HISS predicts that tetragonal CS2 in P42/mnm, No. 136 (P = 2 GPa) has an electron effective mass of 0.84 m_e.
PET-MAD-S 1.6 (machine-learned potential) gives tetragonal Zn4Sb2S in I4/mmm, No. 139 a formation energy of 0.09 eV/atom.
r²SCAN gives monoclinic TaNb2Ru8Co in Cm, No. 8 (biaxially strained by -1% in the (001) plane) a longest distance from Ru to its first shell of neighbours of 2.784 Å and a strain normal to the (001) plane of 0.681 %.
r²SCAN predicts that rhombohedral PbSrPBr in R3m, No. 160 (remark: doubtful) has a hole mass (harmonic mean over directions) of 0.836 m_e.
PET-MAD-S 1.6 (machine-learned potential) predicts that rhombohedral ZnGaAsS in R3m, No. 160 (biaxially strained by +1.6% in the (0001) plane) has an energy relative to the unstrained cell of 4.799 meV/atom and a mean in-plane stress, positive in tension of 2.215 GPa.
Experimentally, CrB2 (P6/mmm) has an ordered moment of 0.5 μB (hexagonal C32 (AlB2-type), single crystal, for Cr, neutron scattering). PBEsol+SOC predicts that AlB2-type CrB2 in P6/mmm has a density of states within about 0.2 eV of the Fermi level of 0.860 states/eV per atom, a largest spin moment on one atom of 0.557 μB and a largest orbital moment on one atom, in size of 0.014 μB.
SevenNet-l3i5+D3(BJ) (machine-learned potential) gives monoclinic BiTaO4 in P2/c, No. 13 a formation energy of -2.27 eV/atom.
GGA-PBEsol predicts that tetragonal Fe5Pt4Ni in P4/mmm, No. 123 (+1.5% uniaxial strain parallel to [001]) has a mean transverse strain of -0.442 %.
r²SCAN gives orthorhombic ordered In0.5Ga0.5P in Cmmm, No. 65 a density of states within about 0.2 eV of the Fermi level of 0.345 states/eV per atom.
r²SCAN predicts that tetragonal YScPt2 in P4/mmm, No. 123 has a bulk modulus of 134 GPa.
HSE06 gives orthorhombic In3PAs2 in Immm, No. 71 a density of states within about 0.2 eV of the Fermi level of 0.477 states/eV per atom.
PBEsol+SOC gives cubic AuSbAs in P213, No. 198 (P = 1 GPa) a volume of 21.9 Å³/atom.